Cu₂CdSiSe₄ (No. 31), -1% strain applied along the [100] axis by PET-OMat-S (machine-learned potential) => softest optical mode frequency at q = 0 (negative if unstable) 32.32 cm⁻¹
Y2S2Te (Immm) by SevenNet-l3i5 (machine-learned potential) => max. Γ phonon freq. (computed cell) 297.7 cm⁻¹
CuBC₄N₄ (No. 215), biaxial ε∥ = -1.6%, (001) plane by r2SCAN+D4 => softest optical mode frequency at q = 0 (negative if unstable) 74.66 cm⁻¹, ⟨ε∞⟩ 3.151, directionally averaged long-wavelength refractive index 1.775, birefringence (ne − no) 0.033
WMoSi₄C₆ (No. 156) by DFT (PBEsol) => bulk modulus B0 228 GPa
Mg₂CdO₃ (No. 164), biaxial ε∥ = +0.8%, (101̄0) plane by PET-MAD-S 1.6 (machine-learned potential) => average lattice thermal conductivity at room temperature 8.447 W/(m·K), phonon thermal conductivity perpendicular to the c-axis at room temperature 9.329 W/(m·K), lattice contribution to the c-axis thermal conductivity at room temperature 6.684 W/(m·K), isotopically pure lattice thermal conductivity κ_pure at room temperature, averaged over x, y and z 8.670 W/(m·K)
ZrCo₂P₂ (No. 164), at 3 GPa by MACE-MPA-0 (machine-learned potential) => softest optical mode frequency at q = 0 (negative if unstable) 155.4 cm⁻¹
Pb₃BeN₂O (No. 123) by hybrid DFT (HSE06) => density of states within about 0.2 eV of the Fermi energy 0.175 states/eV per atom
D023 Pd₃In, biaxial ε∥ = +2%, (100) plane by DFT (r2SCAN) => unit-cell edge length c 15.61 Å, ρ_calc 11.12 g/cm^3, average nearest-neighbor distance 2.784 Å, shortest In nearest-neighbour distance 2.778 Å, first-shell In bond distance (max.) 2.883 Å, strain component in the direction normal to (100) -2.538 %
CsAlC₂O₆ (No. 148) by DFT (PBEsol) => softest optical mode frequency at q = 0 (negative if unstable) 71.60 cm⁻¹, ⟨ε∞⟩ 2.695, average lattice thermal conductivity at room temperature 3.238 W/(m·K), phonon thermal conductivity perpendicular to the c-axis at room temperature 4.150 W/(m·K), lattice contribution to the c-axis thermal conductivity at room temperature 1.414 W/(m·K), isotopically pure lattice thermal conductivity κ_pure at room temperature, averaged over x, y and z 3.248 W/(m·K)
LaAuZn₂Sn (No. 107) by DFT (PBEsol) => density of states within about 0.2 eV of the Fermi energy 0.417 states/eV per atom, Hill-averaged shear modulus GH 28.98 GPa, E_Hill 78.02 GPa, C11 132.4 GPa, C12 47.49 GPa, C13 73.32 GPa
TiZrBi (No. 139) by r2SCAN+SOC => volume per atom 22 Å^3/atom
Pd₅InP (No. 123) by PBEsol+DMFT => largest lasting magnetic moment of any d shell in the paramagnetic regime 0.012 μB, largest unscreened (instantaneous) d-shell local moment 0.740 μB, quasiparticle mass enhancement 1.033
AuCrS₂ (No. 166) by hybrid DFT (HSE06) => a 3.558 Å, unit-cell edge length c 21.28 Å, ρ_calc 6.687 g/cm^3, average nearest-neighbor distance 2.326 Å, shortest Cr nearest-neighbour distance 2.402 Å, first-shell Cr bond distance (max.) 2.402 Å [experimental value: a = 3.502, c = 21.531 Å (powder X-ray diffraction)]
ZrNbAs (I4/mmm), on the lattice of ZrNbSb by r2SCAN+SOC => density of states within about 0.2 eV of the Fermi energy 0.539 states/eV per atom
ZrPtIn₅ (No. 123) by PET-MAD-S 1.6 (machine-learned potential) => ΔHf -0.4 eV atom⁻¹
SnGeSi (No. 44) by hybrid DFT (HSE06) (remark: doubtful: it relaxed to a cell whose proportions differ from the given one's by over 8%) => ΔHf 0.5 eV atom⁻¹
HgZnSeS (No. 9), +1.2% strain applied along the [010] axis by hybrid DFT (HSE06) => softest optical mode frequency at q = 0 (negative if unstable) 37.13 cm⁻¹
Sc₂TiGeC (No. 123) by DFT (PBEsol) => volume per atom 16 Å^3/atom
TiPt₂S₂Se₄ (No. 156) by GFN1-xTB (tight binding) (remark: doubtful: it relaxed to a cell whose proportions differ from the given one's by over 8%; without LO-TO splitting) => maximum zone-center phonon frequency (no LO-TO splitting) 272 cm⁻¹
Al₅As₂Sb₃ (No. 160), at the lattice parameters of Ga₅As₂Sb₃ by hybrid DFT (HSE06) => calculated lowest direct bandgap 1.132 eV
Ti₄O₂PSe (No. 187) by DFT (LDA) => density of states within about 0.2 eV of the Fermi energy 0.659 states/eV per atom
MgZnHfTiN4 (P2/m), +2.4% biaxial strain in the (001) plane by B1WC => calculated lowest direct bandgap 1.833 eV
Li₂RuZnC₆N₆ (No. 225) by DFT (PBEsol) => ΔHf 0.1 eV atom⁻¹
In2AlSb3 (P3m1), on the lattice of In2GaSb3 by DFT (PBEsol) (remark: without LO-TO splitting) => maximum zone-center phonon frequency (no LO-TO splitting) 311 cm⁻¹